Computed values

Within rSCAN, C$_{4}$Ge$_{3}$Ti in P3m1 (at the lattice parameters of TiSi$_{3}$C$_{4}$) is found to have a computed direct band gap of 1.688 eV.
Br$_{6}$CsNaPb$_{2}$ in P4/mmm (P = 2 GPa) was studied in HSEsol, where its computed direct band gap equals 1.939 eV.
Within HSE03, BaO$_{6}$SrZr$_{2}$ in Fm$\bar{3}$m is found to have a computed direct band gap of 4.518 eV.
Within HSE06@PBE, CdS$_{2}$Zn in P$\bar{4}$m2 (at the lattice parameters of CdZnSe$_{2}$) is found to have a computed direct band gap of 1.830 eV.
Within GW (G0W0@PBE), wurtzite AlSb (+3% [11$\bar{2}$0]/[0001] shear strain) is found to have a computed direct band gap of 1.395 eV. In the lab, unstrained AlSb (zincblende, F-43m) shows a smallest direct gap of 2.3 eV (295 K, critical point E0, electroreflectance).
Within HSEsol, orthorhombic tridymite (O$_{2}$Si) in C222$_{1}$ is found to have a computed direct band gap of 7.300 eV. In experiments on O2Si (P42/mnm), the optical gap is 8.75 eV (single crystal, 290 K, optical absorption threshold).
BaCaHf$_{2}$O$_{6}$ in P4/mmm (P = 10 GPa) was studied in HSE06@PBE, where its computed direct band gap equals 5.777 eV.
Within DFT-PBE, BaHfO$_{6}$SrZr in Pmmm is found to have a computed direct band gap of 3.492 eV.
O$_{4}$ScTa in Cmmm (biaxial ε$_{∥}$ = -1%, (100) plane) was studied in DFT-PBEsol, where its computed direct band gap equals 2.525 eV.
Within DFT-PBEsol, NbO$_{4}$Y in I$\bar{4}$m2 (biaxial ε$_{∥}$ = -1.2%, (100) plane) is found to have a computed direct band gap of 2.375 eV. In the lab, unstrained NbO4Y (C2/c) shows a band gap of 4.4 eV (transmittance).
InLiSe$_{2}$ in P3m1 was studied in hybrid DFT (HSE06), where its computed direct band gap equals 0.909 eV. In the lab, InLiSe2 (orthorhombic, Pna21) shows a band gap of 2.86 eV (direct).
MgZnTe2 in R3m was studied in DFT-PBEsol, where its computed direct band gap equals 1.296 eV.
Within DFT-PBE, GeN$_{4}$SiTi in Pm is found to have a computed direct band gap of 2.380 eV.
A 2D sheet of S$_{2}$Se$_{2}$SiSn was studied in HSE06@PBE, where its computed direct band gap equals 1.393 eV.
rhombohedral FOY in R$\bar{3}$m (initial space group C2/m) was studied in DFT-PBEsol, where its computed direct band gap equals 4.979 eV. In the lab, FOY (R-3m) shows a band gap of 7.2 eV (powder).
Within HSE06@PBE, Cd$_{2}$SeTe in Cm (uniaxial strain ε = +1.5% along [010]) is found to have a computed direct band gap of 1.145 eV.
Within hybrid DFT (HSE06), I$_{6}$Rb$_{3}$Sc in Fm$\bar{3}$m is found to have a computed direct band gap of 3.636 eV.
Within DFT-PBEsol, BiNaSe$_{2}$ in R$\bar{3}$m is found to have a computed direct band gap of 1.220 eV.
Within HSE06@PBE, InGaPAs in Pmm2 is found to have a computed direct band gap of 0.733 eV.
Within DFT-PBEsol, GeO$_{4}$Ti in P2$_{1}$ is found to have a computed direct band gap of 4.035 eV.
Within HSE06@PBE, Al$_{2}$AsGa$_{2}$P$_{3}$ in Cm (uniaxial strain ε = +1.5% along [001]) is found to have a computed direct band gap of 1.840 eV.
Within WC, a 2D sheet of Al$_{2}$SSe (+3% in-plane biaxial strain) is found to have a computed direct band gap of 2.523 eV.
Within GW (G0W0@PBE), GaN$_{3}$ScY in P3m1 (biaxial ε$_{∥}$ = -2.4%, (0001) plane) is found to have a computed direct band gap of 2.382 eV.
GaSeTeTl in Fmmm (uniaxial strain ε = -0.8% along [100]) was studied in optB86b-vdW, where its computed direct band gap equals 0.300 eV.
Within WC, InN$_{5}$Sc$_{3}$Y in Imm2 is found to have a computed direct band gap of 0.677 eV.
Within SCAN, B$_{4}$In$_{3}$N$_{7}$ in Cm (P = 2 GPa) is found to have a computed direct band gap of 2.607 eV.
AlGaN$_{2}$ in P3m1 (uniaxial strain ε = -0.5% along [1$\bar{1}$00]) was studied in DFT-PBE, where its computed direct band gap equals 2.675 eV.
Within HSE06@PBE, GeLi$_{2}$O$_{3}$ in Cmc2$_{1}$ is found to have a computed direct band gap of 5.597 eV. As measured, it has an optical gap of 6.0 eV.
zinc-blende GeSi (biaxial ε$_{∥}$ = +0.5%, (001) plane) was studied in DFT (LDA), where its computed direct band gap equals 1.605 eV.
Al$_{2}$As$_{2}$GaP in P3m1 was studied in DFT-PBE, where its computed direct band gap equals 1.123 eV.
Within HSE06@PBE, GeSi$_{2}$Sn in P$\bar{4}$m2 (uniaxial strain ε = -3% along [001]) is found to have a computed direct band gap of 0.551 eV.
Mg$_{3}$O$_{4}$Zn in Pm$\bar{3}$m was studied in PBEsol0, where its computed direct band gap equals 5.896 eV.